Crystal & Space group & System & Theory & Remark & Result & measured \\
\hline
LaCo2Sn2B & P4/mmm & - & AM05 & doubtful: it includes the strain energy of another functional's geometry & formation energy -0.31 eV/atom & - \\
GaCoBa$_{2}$ & #160 & +1% uniaxial strain along [11-20], other dimensions held & DFT-PBEsol & doubtful & mean Fermi velocity 2.053 10⁵ m/s & - \\
WHf$_{4}$ & #87 & - & DFT-PBEsol & - & computed band gap 0.00 eV & - \\
2Ha-tantalum(IV) selenide & - & +1.6% uniaxial strain along [1-100] & DFT (LDA) & - & computed band gap 0.00 eV & unstrained TaSe2 (P63/mmc): band gap = 0 eV (a metal, no gap) \\